{"compound": "Ba2LaBiO6", "space_group": "No. 148", "method": "DD-r2SCANH with spin-orbit coupling", "calculated band gap Eg [eV]": 4.55, "measured": "Ba2LaBiO6 (C2/m): band gap 1.6 eV (optical absorption)"}
{"compound": "SrP2O6", "space_group": "Cc", "method": "r²SCAN", "calculated band gap Eg [eV]": 6.12, "measured": "SrP2O6 (amorphous): optical gap 6.8 eV (metaphosphate glass, thin sample, edge at 180 nm, VUV transmission edge)"}
{"compound": "Mg2AlSbSe5", "space_group": "P3m1", "method": "DD-RSH-CAM with spin-orbit coupling", "calculated band gap Eg [eV]": 1.52}
{"compound": "Mg2ZnSb2", "space_group": "No. 156", "method": "HSE06", "calculated band gap Eg [eV]": 0.27}
{"compound": "KPF6", "space_group": "No. 36", "method": "r²SCAN", "calculated band gap Eg [eV]": 8.66}
{"compound": "Ti5CuP2", "space_group": "No. 5", "method": "r²SCAN", "calculated band gap Eg [eV]": 0.00}
{"compound": "BaPb3Br4F4", "space_group": "No. 99", "method": "r2SCAN+rVV10", "calculated band gap Eg [eV]": 3.36}
{"compound": "WC-type MoN", "space_group": "P-6m2", "method": "r²SCAN", "calculated band gap Eg [eV]": 0.00, "measured": "MoN (phase not stated): band gap 0 eV (a metal, no gap)"}
{"compound": "TlPt2Se3", "space_group": "P-3m1", "method": "HSE06", "calculated band gap Eg [eV]": 0.27}
{"compound": "YBiO2Cl2", "space_group": "P4mm", "method": "HSE06", "calculated band gap Eg [eV]": 3.91}
{"compound": "RbBaPS4", "space_group": "Pnma", "method": "DD-RSH-CAM with spin-orbit coupling", "calculated band gap Eg [eV]": 4.29}
{"compound": "TaIr7", "space_group": "No. 69", "method": "r²SCAN", "calculated band gap Eg [eV]": 0.00}
{"compound": "MgZn3Te4", "space_group": "No. 121", "method": "evGW0", "calculated band gap Eg [eV]": 2.72, "measured": "MgZn3Te4 (alloy, F-43m): band gap 2.4 eV (UV-vis-NIR transmittance)"}
{"compound": "Cs7Ni2Cl11", "space_group": "C2/m", "method": "r2SCAN+U", "calculated band gap Eg [eV]": 3.04}
{"compound": "BaSrTeF2", "space_group": "No. 129", "method": "HSE06", "calculated band gap Eg [eV]": 3.15}
{"compound": "MgPtSi", "space_group": "P-62m", "method": "r²SCAN", "calculated band gap Eg [eV]": 0.00, "measured": "MgPtSi (phase not stated): band gap 0 eV (a metal, no gap)"}
{"compound": "SnMo3S3", "space_group": "No. 176", "method": "HSE06", "calculated band gap Eg [eV]": 0.00}
{"compound": "SrLaCuFeO5", "space_group": "No. 47", "method": "r²SCAN", "calculated band gap Eg [eV]": 0.87}
{"compound": "Gd2Ru5Ga9", "space_group": "No. 139", "method": "r²SCAN", "calculated band gap Eg [eV]": 0.00}
{"compound": "Li2ZnTiO4", "space_group": "No. 6", "method": "HSE06", "calculated band gap Eg [eV]": 4.19}
{"compound": "Mn(SeO3)2", "space_group": "No. 14", "method": "r2SCAN+rVV10", "calculated band gap Eg [eV]": 2.33}
{"compound": "As2OS2", "space_group": "Cm", "method": "r2SCAN+rVV10", "calculated band gap Eg [eV]": 2.07}
{"compound": "KNa2CuO2", "space_group": "No. 107", "method": "HSE06", "calculated band gap Eg [eV]": 3.30}
{"compound": "TlBi2", "space_group": "P63/mmc", "method": "r²SCAN", "calculated band gap Eg [eV]": 0.00, "measured": "TlBi2 (phase not stated): band gap 0 eV (a metal, no gap)"}
{"compound": "BaMgSn", "space_group": "No. 129", "method": "r²SCAN", "calculated band gap Eg [eV]": 0.00}
{"compound": "SrAl2Ge2", "space_group": "No. 164", "method": "r2SCANh", "calculated band gap Eg [eV]": 0.17}
{"compound": "CsNaSiF6", "space_group": "No. 216", "method": "HSE06", "calculated band gap Eg [eV]": 9.34}
{"compound": "KNiF2", "space_group": "No. 123", "method": "HSE06", "calculated band gap Eg [eV]": 2.51}
{"compound": "ZrMn3FePt5", "space_group": "No. 6", "method": "r²SCAN", "calculated band gap Eg [eV]": 0.00}
{"compound": "LiRhTiO4", "space_group": "No. 6", "method": "HSE06", "calculated band gap Eg [eV]": 2.36}
{"compound": "CuInS2", "space_group": "No. 33", "method": "HSE06", "calculated band gap Eg [eV]": 1.22, "measured": "CuInS2 (chalcopyrite): band gap 1.5 eV (direct, rounded value)"}
{"compound": "Hf5Bi3N", "space_group": "No. 193", "method": "r²SCAN", "calculated band gap Eg [eV]": 0.00}